compound, symmetry, functional, remark, volume [Å³/atom], experiment
CuInSiSe4, "C2, monoclinic", DFT-HSE06, -, 25.5, -
Cu4Al2InBS8, "C2, monoclinic", DFT-r2SCAN, -, 17.9, -
KNaLiNiO2, "I-4m2, tetragonal", PET-OMat-S (machine-learned potential), -, 15.4, -
Co2PdNi4, "R3m, rhombohedral", EAM (force field), -, 11.7, -
In2Ga4SeS5, "Cm, monoclinic", r²SCAN+D3(BJ), -, 23.7, -
TiMoCu, P4/nmm, DFT-r2SCAN, -, 14.5, -
Ba4H4Se4I3Br, "Cm, monoclinic", DFT-r2SCAN, -, 34.7, -
In6Ga4As3P3Sb4, "C222, orthorhombic", GAM, -, 29.8, -
Ti2FeCoSb2, I-42d, PET-OMat-S (machine-learned potential), -, 17.3, -
Ti6Co2NiPd3, "Cmmm, orthorhombic", SevenNet-l3i5 (machine-learned potential), -, 14.6, -
TlAsTe2, "R3m, rhombohedral", DFT-HSE06, -, 31.0, -
ordered Mn3Ge0.5Sn0.5, "Pm-3, cubic", r²SCAN+rVV10, -, 15.7, -
K2Ca2AsP, "P4mm, tetragonal", DFT-HSE06, -, 32.5, -
ZnCdMnNbO6, P1, DFT-r2SCAN, -, 11.3, -
NbTi2Te6, C2/m, rVV10, -, 28.7, -
Nb2V2S5Te3, "Pm, monoclinic", rev-vdW-DF2, -, 21.4, -
MgB2C2, Pnnm, PET-MAD-S 1.6 (machine-learned potential), -, 9.2, -
K2NaRhF6, "Fm-3m, cubic", DFT-HSE06, -, 14.8, volume 14.62 Å³/atom (diffraction)
PbSnSSe, "P21/m, monoclinic", DFT-HSE06, -, 27.7, -
BaSrRh2Co2Sn4, "Imma, orthorhombic", PET-OMat-S (machine-learned potential), -, 22.3, -
V3B4, "Immm, orthorhombic", DFT-r2SCAN, -, 8.4, "volume 8.62 Å³/atom (295 K, diffraction)"
InAl4P3Sb2, "R3m, rhombohedral", DFT-PBEsol, -, 24.7, -
SrAg2Te2, "C2/c, monoclinic", DFT-r2SCAN, -, 31.3, -
PbGe3SSe3, "Cm, monoclinic", DFT-r2SCAN, doubtful: it relaxed to a cell whose proportions differ from the given one's by over 8%, 24.6, -
MgIn2SiO6, "I4/m, tetragonal", DFT-PBEsol, -, 10.1, -
Cr3Fe3GeAs2, P-62m, DFT-r2SCAN, doubtful: it relaxed to a cell whose proportions differ from the given one's by over 8%, 13.9, -
CoNiCu2, R-3m, EAM (force field), -, 11.4, -
Ga2Al5N7, "C2/m, monoclinic", DFT-PBEsol, -, 8.6, -
Au2SnBi, "P-6m2, hexagonal", DFT-r2SCAN, -, 24.5, -
HfZr5C2P2, "Amm2, orthorhombic", DFT-r2SCAN, -, 16.5, -
NbRhAs, "Pnma, orthorhombic", DFT-r2SCAN, -, 15.4, -
lead metastannate, "R-3, rhombohedral", DFT-PBEsol, -, 16.7, PbSnO3 (Fd-3m): volume 15.39 Å³/atom (diffraction)